Task: estimate the DFT-PBEsol result for monoclinic Mg₄BiPN₆ in Cm (remark: without LO-TO splitting).
Answer: highest Γ-point phonon frequency 906 cm-1

Q: What does PET-MAD-S 1.6 (machine-learned potential) give for rhombohedral FrBaF₃ in R3c (remark: without LO-TO splitting)?
A: The highest Γ-point phonon frequency is 394 cm-1.

Q: What does RPA@r2SCAN give for zinc-blende SrO?
A: The formation energy is -2.8 eV/atom.
In experiments on SrO (Fm-3m), the formation enthalpy is -592 kJ/mol, or -3.068 eV/atom (298 K, Kubaschewski thermochemical tables).

Task: estimate the optPBE-vdW result for Bi2Sb2SSeTe4 in Cm (-1% uniaxial strain along [001]).
Answer: strain energy per atom 0.503 meV per atom and uniaxial stress σ (positive in tension) -0.489 GPa